Computed values

A (010) slab of AlZnZr$_2$ (~8 Å thick, indexed on the ordered crystal's axes) was studied in HSE06, where its theoretical band-gap energy equals 0.00 eV.
Within HSE06, WBa$_2$O$_5$ in Pnma is found to have a theoretical width of the largest electronic gap close to E$_F$ of 4.353 eV and a theoretical gap between the highest occupied and lowest unoccupied levels of 4.353 eV. As measured, it has a band gap of 3.9 eV (powder, UV-vis diffuse reflectance).
Within r²SCAN+D3(BJ), the (100) face of KCsS in P4/nmm (12.6 Å thick film) is found to have an electron affinity χ of 0.91 eV.
A neutral O interstitial in Sc3SiC in Pm-3m (40-atom cell, from the pure elements) was studied in SevenNet-0 (machine-learned potential), where its defect formation energy equals -5.71 eV.